First-principles data

Within r²SCAN+SOC, GaTlTeS (No. 160) is found to have a computed band gap E_g of 0.00 eV.
BiSbSeTe2 (No. 2) was studied in PBE0 (remark: doubtful: the run may have ended in a false, metastable or unconverged electronic or spin state), where its computed largest gap near E_F equals 0.518 eV and its computed HOMO-LUMO gap equals 0.518 eV.
Within PW91, a neutral Ga vacancy (4-fold site) in Ga2CS (R3m) (28-atom cell, from the pure elements) (remark: doubtful: it includes the strain energy of another functional's geometry) is found to have a formation energy of 2.65 eV.
Within LDA, FePt4Co3 (P-4m2) is found to have a computed band gap E_g of 0.00 eV.
NbWVTiO8 (No. 47) was studied in PBEsol, where its average bond length from V to its 6 closest atoms equals 1.963 Å.
Within vdW-DF-cx, a film, in (11-20) orientation, of AlN (approximately 8 Å thick, with In on the outermost Al sites) is found to have a computed lowest direct bandgap of 1.105 eV.
monoclinic CoGe was studied in PBEsol, where its cell volume per atom equals 12.9 Å^3/atom.
The (010) facet of ScKBr4 (No. 65) (film 5.3 angstroms in thickness) was studied in PBEsol, where its E_vac − E_VBM equals 6.28 eV.
Experiment gives MoSSe (P3m1) an optical gap of 1.78 eV (film, 1 layer, 0 K, photoluminescence of the neutral exciton). MoSSe (P-6m2) was studied in optB88-vdW, where its computed largest gap near E_F equals 0.646 eV and its computed HOMO-LUMO gap equals 0.646 eV.
A sheet of HfSeTe (P3m1) (1 layer) was studied in PBE, where its mean density of states in a window of roughly ±0.2 eV centred on E_F equals 0.224 states/eV per atom.
Within PBE, Nb at the W position (NbW) in WSiC2 (No. 186) (substituted fraction x = 1/8) is found to have a unit cell dimension a of 3.121 Å, a unit cell dimension c of 11.25 Å, a ⟨d⟩ from the doped site to its 4 NNs of 2.131 Å and a relative change in mean atomic volume of 0.746 %.
Experimentally, NbSi2 (P6422) has a formation enthalpy of -161 kJ/mol (give or take 0.017, at 298 K). Within MACE-MPA-0 (machine-learned potential), C40 NbSi2 is found to have a ΔE_f of -0.57 eV/atom.
Experimentally, KHF2 (I4/mcm) has a formation enthalpy of -219.98 kcal/mol (298 K). α-KHF2 (I4/mcm) was studied in PBEsol, where its ΔE_f equals -2.33 eV/atom.
GaInBP3 (No. 156) was studied in r2SCAN, where its electron effective mass m* equals 0.17 m₀.
The (11-20) surface of Ni3Ge2 (P-6m2) (7.7 Å film) was studied in LDA (remark: doubtful: it includes the strain energy of another functional's geometry), where its surface formation energy equals 1.64 J/m2.
Ta3CN2 (Amm2) was studied in PET-OMAD-S (machine-learned potential), where its ΔE_f equals -0.99 eV/atom.